{"compound": "V3O7F", "space_group": "Cmmm, no. 65", "method": "PBE+U", "E_form [eV per atom]": -2.19}
{"compound": "GeSi2N4", "space_group": "Pm, no. 6", "system": "-1.6% biaxial strain in the (100) plane", "method": "GFN1-xTB (tight binding)", "hole effective mass (harmonic mean over directions) [m0]": 2.083, "E_strained − E_unstrained [meV/atom]": 5.689, "⟨σ_∥⟩ (tension positive) [GPa]": -4.895}
{"compound": "NiSi2", "space_group": "Fm-3m", "system": "at 4 GPa", "observed": "NiSi2 (Fm-3m) at ambient pressure: plasma energy 4.6 eV", "method": "PBE", "near-Fermi-level density of states (DOS, window half-width ≈ 0.2 eV) [states/eV per atom]": 0.297, "Fermi velocity averaged over the Fermi surface [10⁵ m/s]": 6.660, "ħω_p (directional average) [eV]": 5.590, "mean ρ_0 × λ over crystal directions [10⁻¹⁶ Ω m²]": 12.69}
{"compound": "Ir3In", "space_group": "Pm-3m, no. 221", "method": "PBEsol", "remark": "doubtful", "Fermi velocity averaged over the Fermi surface [10⁵ m/s]": 3.285}
{"compound": "Cd3S2Te", "space_group": "P3m1, no. 156", "method": "LDA", "remark": "without LO-TO splitting", "highest phonon wavenumber at q = 0 (without LO–TO splitting) [cm^-1]": 297}
{"compound": "Sn5HfCr4O15", "space_group": "Cm, no. 8", "method": "PBE+U", "lattice parameter along the a axis [Å]": 10.14, "lattice constant b [Å]": 5.590, "cell parameter along the c axis [Å]": 11.80, "conventional unit cell angle β [degrees]": 102.1}
{"compound": "FeReO5", "space_group": "P4/n", "method": "r2SCAN", "maximum spin magnetic moment on a single atom [μ_B]": 4.000}
{"compound": "Pt3SSe5", "space_group": "R3, no. 146", "system": "-1.5% biaxial strain in the (0001) plane", "method": "PBE+D3(BJ)", "remark": "doubtful", "near-Fermi-level density of states (DOS, window half-width ≈ 0.2 eV) [states/eV per atom]": 0.193}
{"compound": "MoSe2", "system": "sheet", "method": "r²SCAN+rVV10+SOC", "lowest zone-center optical phonon frequency (negative if imaginary) [cm^-1]": 168.5}
{"compound": "Ru4HfNbSi4", "space_group": "P4/mmm", "method": "PET-OMat-S (machine-learned potential)", "cell volume per atom [Å³ per atom]": 15.3}
{"compound": "HfNb2N3", "space_group": "P2/m, no. 10", "system": "at 10 GPa", "method": "PBE", "near-Fermi-level density of states (DOS, window half-width ≈ 0.4 eV) [states/eV per atom]": 0.399}
{"compound": "AsTaS4", "space_group": "Cmmm", "method": "MACE-MPA-0 (machine-learned potential)", "lowest zone-center optical phonon frequency (negative if imaginary) [cm^-1]": -85.05}
{"compound": "Sr2HfNbO6", "space_group": "P4/mmm", "method": "PBEsol", "volumetric mass density [g/cc]": 6.743, "average nearest-neighbor distance ⟨d_NN⟩ [Å]": 2.190, "lattice parameter along the a axis [Å]": 4.053, "cell parameter along the c axis [Å]": 8.133, "average distance from the Nb site to its 6 nearest neighbors [Å]": 2.021}
{"compound": "AgCo2CuAl2", "space_group": "P-4m2", "system": "on the lattice of IrCo2CuAl2", "method": "PBEsol", "average nearest-neighbor distance ⟨d_NN⟩ [Å]": 2.365, "average distance from the Ag site to its 10 nearest neighbors [Å]": 2.577}
{"compound": "Ga3AlP3As", "space_group": "Cm, no. 8", "system": "+1% biaxial strain in the (001) plane", "method": "PET-OMat-S+D3(BJ) (machine-learned potential)", "E_strained − E_unstrained [meV/atom]": 1.900, "⟨σ_∥⟩ (tension positive) [GPa]": 1.435}
{"compound": "PbSi2N4", "space_group": "I-42d", "method": "PBE", "remark": "doubtful", "mean electronic dielectric constant ε_∞": 7.846, "isotropically averaged refractive index n(λ → ∞)": 2.801}